First-principles data

compound & space group & system & theory & remark & result & experiment \\
\hline
Pd$_2$ZnIn & P4/mmm & Hg$_{\mathrm{In}}$, 1 out of 8 & MACE-MPA-0 (machine-learned potential) & - & ΔE$_{sub}$ 0.58 eV & - \\
Ti$_3$Pd$_5$ & P4/mmm & Sn$_{\mathrm{Pd}}$ (next to 2 Pd and 8 Ti), 1 out of 20 & optPBE-vdW & - & D(E) averaged from about 0.4 eV below to about 0.4 eV above E$_F$ 0.770 states/eV per atom & - \\
Ba$_2$ZnGa$_4$Ge$_3$ & P-4m2 & V$_{\mathrm{Ba}}$ (q = 0), supercell size: 30 atoms, reference: pure elements & r²SCAN & doubtful & formation energy 3.06 eV & - \\
Hf6VAs2 & P31m & - & r2SCAN+SOC & - & D(E) averaged from about 0.4 eV below to about 0.4 eV above E$_F$ 0.710 states/eV per atom & - \\
fluorite-type CoSi$_2$ & Fm-3m & - & BEEF-vdW & - & D(E) averaged from about 0.4 eV below to about 0.4 eV above E$_F$ 0.397 states/eV per atom & - \\
TaSe$_2$ & - & two-dimensional structure & HSEsol & - & work function Φ 5.66 eV & - \\
TaNb$_{14}$Mo & P4/mmm & V$_{\mathrm{Nb}}$ (q = 0) (site 1 of 5), supercell size: 32 atoms, reference: pure elements & SevenNet-l3i5 (machine-learned potential) & - & formation energy 2.89 eV & - \\
ZrTa$_2$MoS$_8$ & Pmm2 & Mo$_{\mathrm{Ta}}$ (q = 0) (site 2 of 2), periodic cell with 24 atoms & r2SCAN-L & - & D(E) averaged from about 0.4 eV below to about 0.4 eV above E$_F$ 0.404 states/eV per atom; total spin magnetic moment of the cell 0.058 μB; max. atomic spin moment m$_s$ 0.013 μB & - \\
ZrPd$_2$O$_6$ (11-20) surface & P-31m & slab thickness = 7.6 Å & HSE & - & calculated lowest direct bandgap 1.634 eV & - \\
9R Li (0001) surface & R-3m & slab thickness = 22.3 Å & vdW-DF & - & work function Φ 2.60 eV & Li (Im-3m): work function 2.9 eV \\
ScRhPtIn & I-4m2 & - & GGA-PBEsol & - & average volume per atom 16.5 Å³ per atom & - \\
RaHN & I4mm & H$_{\mathrm{i}}$ (q = 0), periodic cell with 24 atoms & HSE & doubtful & calculated widest gap in the density of states around E$_F$ 0.810 eV & - \\
Fe & Fm-3m & - & MACE-MPA-0 (machine-learned potential) & - & average volume per atom 10.3 Å³ per atom & Fe (Im-3m): volume 11.78 Å³/atom (298 K, diffraction) \\
MoNiAu$_2$ (110) surface & P4mm & slab thickness = 7.8 Å & r²SCAN & - & work function Φ 4.76 eV & - \\
Y$_3$AgGa$_{12}$ & P4/mmm & V$_{\mathrm{Y}}$ (q = 0) (site 2 of 2), periodic cell with 32 atoms & GGA-PBEsol & - & D(E) averaged from about 0.4 eV below to about 0.4 eV above E$_F$ 0.380 states/eV per atom & - \\
hcp Sn & P63/mmc & (0001) surface, 21.3 Å film & r²SCAN & - & work function Φ 4.03 eV & Sn (I41/amd): work function 4.42 eV \\